We ran DFT (r2SCAN) on Au₆KRb₂ [P4/mmm] and found that its ρ is 7.91 g/cc, its E_hull (compound itself excluded from the hull) is 98 meV per atom, its cohesive energy is 2.77 eV/atom and its electronic DOS g(EF) is 0.38 per eV per atom.

When Mn2UO6 [P42/mnm] is calculated with r²SCAN+U, the atomic volume is 12 Å³ per atom.

When YURh6B2 [Fm-3m] is calculated with DFT-PBE, the heat of formation is -0.7 eV/atom.

When CsBF₄ [P4/nmm] is calculated with DFT-PBE, the atomic volume is 18 Å³ per atom. Experiment gives CsBF4 (Pnma) a volume of 18.12 Å³/atom (diffraction).